DFT results

When Bi<sub>Se</sub> (site 1 of 3) in Sb<sub>2</sub>As<sub>2</sub>Se<sub>3</sub>Te<sub>3</sub> in Cm (substituted fraction x = 1/9) is calculated with r2SCAN+D3(BJ) (remark: doubtful: it includes the strain energy of another functional's geometry), the energy of substitution is 1.55 eV.

When Sn<sub>Ti</sub> in a sheet of TiCl<sub>3</sub> (substituted fraction x = 1/8) is calculated with DFT (PBE), the conduction band minimum below the vacuum level is 5.29 eV.

When the (010) Ga<sub>4</sub>P<sub>2</sub>AsSb surface in Cm (film 8.0 angstroms in thickness) is calculated with DFT (PBEsol), the VBM depth below vacuum is 5.02 eV.

When the (110) Co<sub>2</sub>PtPd surface in Pmmm (film 4.4 angstroms in thickness) is calculated with DFT (PBEsol), the calculated VBM–CBM gap is 0.00 eV.

When V<sub>Si</sub><sup>0</sup> (site 2 of 3) in Si<sub>3</sub>C in Imm2 (in the silicon-rich limit, using a cell of 40 atoms) is calculated with DFT (r2SCAN), the defect formation enthalpy ΔH<sub>f</sub> is 1.57 eV.

When the (11-20) surface of Cd2SeTe in P3m1 (8.9 Å film) is calculated with DFT-LDA, the conduction band minimum below the vacuum level is 4.35 eV.

We ran DFT (PBEsol) on Li<sub>2</sub>TaNbO<sub>6</sub> in R-3 and found that its Debye characteristic temperature from elastic data is 609.0 K.

We ran DFT (PBE) on Al<sub>In</sub> in ordered Sc<sub>0.75</sub>In<sub>0.25</sub>N in C2/m (substituted fraction x = 1/6) and found that its energy of substitution is -2.45 eV.

We ran PBE+D3(BJ) on a sheet of ScNbSe<sub>4</sub> in P2/m (thickness 1 layer) and found that its vacuum work function is 5.61 eV.

When Al<sub>Mg</sub> (next to 6 Se) in Mg<sub>3</sub>SSe<sub>2</sub> in P-3m1 (16.7% Al doping) is calculated with r2SCAN+D4 (remark: doubtful), the net magnetic moment of the simulation cell (spin only) is 0.344 Bohr magnetons and the maximum site-projected spin moment is 0.088 Bohr magnetons.

When NbTiS4 in Pmn21 is calculated with DFT-LDA (remark: doubtful: it includes the strain energy of another functional's geometry), the E<sub>f</sub> is -1.22 eV per atom.

When v<sub>O</sub><sup>0</sup> (site 3 of 8) in VS<sub>2</sub>O<sub>8</sub> in R3 (33-atom simulation cell) is calculated with r2SCAN+D3(BJ), the net magnetic moment of the simulation cell (spin only) is 3 Bohr magnetons and the maximum site-projected spin moment is 0.808 Bohr magnetons.

We ran hybrid DFT (HSE06) on the (11-20) ordered AlP<sub>0.5</sub>Sb<sub>0.5</sub> surface in R3m (film 6.2 angstroms in thickness) and found that its calculated lowest direct band-gap energy E<sub>dir</sub> is 0.534 eV.

We ran DFT-LDA on the (100) CoNiB<sub>2</sub> surface in Pmn2<sub>1</sub> (film 4.5 angstroms in thickness) and found that its electronic DOS in a window of about ±0.2 eV centered on the Fermi energy is 0.639 states/eV per atom.

When V<sub>S</sub><sup>0</sup> (site 2 of 3) in TaMoS<sub>3</sub>Se in P3m1 (24-atom simulation cell) is calculated with PBE+D3(BJ), the mean outward NN displacement Δr around the defect is -0.019 Å and the maximum host-atom displacement is 0.049 Å.

When the (11-20) ordered Si<sub>0.5</sub>Ge<sub>0.5</sub> surface in P-6m2 (H-passivated thin film, t = 7.8 Å) is calculated with DFT (PBE) (remark: doubtful: it includes the strain energy of another functional's geometry), the surface energy γ relative to the bulk crystal and gas-phase H<sub>2</sub> is 0.247 J/m².

When Zn<sub>3</sub>WN<sub>4</sub> in Pmn2<sub>1</sub> is calculated with rev-vdW-DF2, the electron effective mass is 0.82 m_e.

When a sheet of CdFeBr<sub>4</sub> in C2/m (number of layers: 2) is calculated with r2SCAN+rVV10, the vacuum work function is 5.38 eV.

When C<sub>N</sub> (next to 3 La, 1 N and 3 Ti) in La<sub>2</sub>TiMoN<sub>4</sub> in P-6m2 (substituted fraction x = 1/16) is calculated with DFT (PBEsol), the energy of substitution is 2.66 eV.

When ordered Sn<sub>0.5</sub>Ge<sub>0.5</sub>O<sub>2</sub> in I4<sub>1</sub>md is calculated with DFT (PBE), the E<sub>f</sub> is -1.58 eV per atom.

Experiment gives WS2 (R3m) an ionisation energy of 5.74 eV (film, 1 layer). We ran PBE0@PBE on a sheet of 3R-WS2 in R3m (2 layers) (remark: doubtful) and found that its VBM depth below vacuum is 5.79 eV.

We ran PBE0@PBE on the (11-20) Cs<sub>2</sub>PtC<sub>2</sub> surface in P-3m1 (film 11.5 angstroms in thickness) and found that its conduction band minimum below the vacuum level is 0.71 eV.

When ZnHgTe2 in R3m is calculated with Stillinger-Weber (force field), the atomic volume is 30.9 Å³/atom.

When Mo substituting for V in VNb2CN2 in P-6m2 (1 in 4) is calculated with SCAN, the electronic DOS in a window of about ±0.4 eV centered on the Fermi energy is 0.315 states/eV per atom.